Simulation summary

Compound & Symmetry & System & Functional & Remark & Highest phonon wavenumber at q = 0 (without LO–TO splitting) [cm⁻¹] & measured \\
\hline
F$_2$O$_6$P$_2$Si & P-3 & - & SevenNet-0+D3(BJ) (machine-learned potential) & without LO-TO splitting & 1103 & - \\
BeCd$_2$MgTe$_4$ & P3m1 & - & r²SCAN & without LO-TO splitting & 454 & - \\
B$_4$NP$_2$Sb & P3m1 & - & PET-OMAD-S (machine-learned potential) & without LO-TO splitting & 969 & - \\
Ca$_2$S$_2$Se$_2$Ti & I4/mmm & - & PET-OMat-S (machine-learned potential) & without LO-TO splitting & 371 & - \\
C$_4$HfZr$_4$ & I4/m & - & PET-OMAD-S (machine-learned potential) & without LO-TO splitting & 621 & - \\
Ga4SiC4 & P63mc & - & GGA-PBEsol & without LO-TO splitting & 804 & - \\
CuBGeS4 & I-4 & - & GGA-PBEsol & without LO-TO splitting & 658 & - \\
KAu3S2 & R-3m & - & GGA-PBEsol & without LO-TO splitting & 242 & - \\
TaPt6Sn & P4/mmm & - & PET-OMat-S (machine-learned potential) & without LO-TO splitting & 169 & - \\
Au$_5$W & P-62m & - & EAM (force field) & without LO-TO splitting & 123 & - \\
CoPt$_3$ & P4/nmm & - & PET-OMat-S (machine-learned potential) & without LO-TO splitting & 227 & - \\
In3GaNAs3 & R3m & - & MACE-MPA-0 (machine-learned potential) & without LO-TO splitting & 516 & - \\
BiCaCu & F-43m & - & PET-OMat-S (machine-learned potential) & without LO-TO splitting & 179 & - \\
BGaN$_2$ & Pmma & - & rev-vdW-DF2 & without LO-TO splitting & 1274 & - \\
AlMgScTe$_4$ & I-4 & - & GGA-PBEsol & without LO-TO splitting & 319 & - \\
Ta$_5$W$_2$ & I4/mmm & - & PET-OMAD-S (machine-learned potential) & without LO-TO splitting & 183 & - \\
AlGaInSb$_3$ & Cm & [001] axis strained uniaxially by +1.5% & SevenNet-0 (machine-learned potential) & without LO-TO splitting & 281 & - \\
La2OS2 & P4/nmm & - & HSE06+D3(BJ) & without LO-TO splitting & 523 & - \\
dolomite CaMgC2O6 & R-3 & +1.6% uniaxial strain along [11-20] & GGA-PBEsol & without LO-TO splitting & 1435 & unstrained CaMgC2O6 (R-3): highest zone-centre phonon 1441 cm⁻¹ (295 K, Raman) \\
OPU & P4/nmm & - & GGA-PBEsol & without LO-TO splitting & 365 & - \\
Mg2Be2Zn3S7 & Cm & - & MACE-MPA-0 (machine-learned potential) & without LO-TO splitting & 527 & - \\
AsCaHg & C2/m & - & GGA-PBEsol & without LO-TO splitting & 197 & - \\
Al$_4$CdSb$_4$Te & R3m & - & PET-OMAD-S (machine-learned potential) & without LO-TO splitting & 325 & - \\
CGaTi$_3$ & Pm-3m & - & PET-OMat-S (machine-learned potential) & without LO-TO splitting & 702 & - \\